Calculated properties

zinc blende HgSe, -1.2% biaxial strain in the (001) plane
functional: DFT (r2SCAN)
remark: without LO-TO splitting
highest zone-center phonon: 121 cm⁻¹
measured: unstrained HgSe (F-43m): highest zone-centre phonon = 133 cm⁻¹ (90 K, Raman scattering)

LiCaAlF6 in P-31c
functional: DFT (PBE)
lattice constant a: 5.072 Å
lattice constant c: 9.759 Å
density: 2.871 g/cm³
mean distance to the nearest neighbour: 1.907 Å
measured: a = 5.02, c = 9.67 Å (colquiriite), density = 2.99 g/cm³ (trigonal, 300 K)

Se8Si3Sn in No. 81
functional: PET-MAD-S 1.6 (machine-learned potential)
remark: without LO-TO splitting
highest zone-center phonon: 462 cm⁻¹

CaGaO4Y in No. 107, on the lattice of CaYAlO4
functional: DFT (PBE)
mean distance to the nearest neighbour: 2.002 Å
mean distance from the Ga site to its 6 nearest neighbours: 1.925 Å

CdCl2, sheet, +3% uniaxial strain in its plane, at right angles to a shortest lattice vector, other dimensions held
functional: DFT (PBEsol)
lowest optical phonon at the zone centre (negative if imaginary): 122.6 cm⁻¹

AlGa3InSb5 in No. 44
functional: PBE+D3(BJ)
computed band gap: 0.00 eV

Co5Fe2Ni in No. 123
functional: EAM (force field)
volume: 11.2 Å³ per atom

LiAgH2 in R-3m
functional: PBE+D3
remark: without LO-TO splitting
highest zone-center phonon: 1673 cm⁻¹

CdHgSSe in No. 156
functional: DFT (PBE)
formation energy: -0.38 eV per atom

BiSbZr6 in No. 187
functional: SevenNet-l3i5 (machine-learned potential)
volume: 22.8 Å³ per atom

Janus SSeSn in No. 156, -0.75% biaxial strain in the (0001) plane
functional: GW (G₀W₀@LDA)
computed smallest direct gap: 1.700 eV

MoAsBr in R3m
functional: PET-MAD-S 1.6+D3(BJ) (machine-learned potential)
formation energy: -0.36 eV per atom

Cd4MgO5 in No. 160
functional: MACE-MPA-0 (machine-learned potential)
remark: without LO-TO splitting
highest zone-center phonon: 535 cm⁻¹

Mo3S8W in No. 44, -1% biaxial strain in the (010) plane
functional: vdW-DF-C09
remark: doubtful
electron effective mass: 0.53 electron masses

Hg2SSe in No. 156, -1.2% biaxial strain in the (0001) plane
functional: DFT-LDA
lowest optical phonon at the zone centre (negative if imaginary): 10.47 cm⁻¹

InAlP2 in P-4m2, -1% biaxial strain in the (001) plane
functional: GW (G₀W₀@PBE)
computed band gap: 2.15 eV
measured: Al0.5In0.5P (alloy, F-43m): smallest direct gap = 2.61 eV (film, 6e+17 carriers per cm³, p-type cladding layer in laser structure, photoreflectance)

monoclinic HfO2 in No. 14, +1% biaxial strain in the (010) plane
functional: GW (G₀W₀@PBE)
computed smallest direct gap: 5.702 eV
measured: unstrained HfO2 (monoclinic, P21/c): smallest direct gap = 5.61 eV (powder, 300 K, diffuse reflectance)

spinel CdGa2O4 in Fd-3m, +0.5% biaxial strain in the (001) plane
functional: DFT (PBEsol)
density: 6.497 g/cm³
mean distance to the nearest neighbour: 2.030 Å
shortest distance from Ga to its first shell of neighbours: 2.011 Å
longest distance from Ga to its first shell of neighbours: 2.021 Å
strain normal to the (001) plane: -0.607 %
measured: unstrained CdGa2O4 (spinel, Fd-3m): density = 6.62 g/cm³ (X-ray density)

Li6MgF8 in Fm-3m, +2% biaxial strain in the (110) plane
functional: DFT (PBEsol)
electron effective mass: 0.74 electron masses

C15 Al2La
functional: WC
density of states within about 0.2 eV of the Fermi level: 0.654 states/eV per atom

O2PbSSn in No. 107
functional: DFT-LDA
remark: doubtful: it includes the strain energy of another functional's geometry
formation energy: -1.11 eV per atom

NbRu2Ti in No. 123
functional: DFT (PBE)
elastic constant C13: 181.7 GPa
elastic constant C33: 309.9 GPa
elastic constant C44: 85.02 GPa
Poisson's ratio (Hill average): 0.335
longitudinal speed of sound in a polycrystal: 6.026 km/s
transverse speed of sound in a polycrystal: 3.000 km/s

Cu2InAlSe4 in P-3m1
functional: SevenNet-l3i5 (machine-learned potential)
shear modulus (Hill average): 13.04 GPa
Young's modulus (Hill average): 36.07 GPa
elastic constant C11: 59.13 GPa
elastic constant C12: 31.17 GPa
elastic constant C13: 39.79 GPa
elastic constant C33: 183.8 GPa

AgF4P in No. 65
functional: PET-MAD-S 1.6 (machine-learned potential)
volume: 14.9 Å³ per atom

Cu3Mg3P4 in No. 215
functional: PET-OMAD-S (machine-learned potential)
formation energy: -0.19 eV per atom

CaZrRh6Si4 in P6/mmm
functional: MACE-MPA-0 (machine-learned potential)
remark: without LO-TO splitting
highest zone-center phonon: 442 cm⁻¹

In6O12Te in No. 148
functional: HSEsol
computed band gap: 2.57 eV

Al3CoCu2 in No. 123
functional: DFT (PBEsol)
density of states within about 0.2 eV of the Fermi level: 0.368 states/eV per atom
spin polarisation near the Fermi level: -14.40 %
largest spin moment on one atom: 0.365 μB
Drude plasma energy (mean over directions): 5.673 eV
Drude plasma energy (in the basal plane): 5.843 eV
Drude plasma energy (along c): 5.316 eV

LiNbO3-type FeInO3 in No. 161, -1% biaxial strain in the (11-20) plane
functional: DFT (r2SCAN)
remark: not the ground state
strain normal to the (11-20) plane: 0.912 %

MgO2Zn in No. 6, +1.5% shear strain between [001] and [010]
functional: DFT (PBEsol)
energy relative to the unstrained cell: 0.303 meV/atom
shear stress: 0.547 GPa

CaFeO6PbTa in No. 216, at 6 GPa
functional: LAK
density of states within about 0.2 eV of the Fermi level: 0.560 states/eV per atom
spin polarisation near the Fermi level: -39.13 %
largest spin moment on one atom: 2.138 μB

Cl4Cs6O in No. 167, +2% uniaxial strain along [0001]
functional: DFT (PBEsol)
volume: 37.7 Å³ per atom
measured: unstrained Cl4Cs6O (R-3c): volume = 38.18 Å³/atom (diffraction)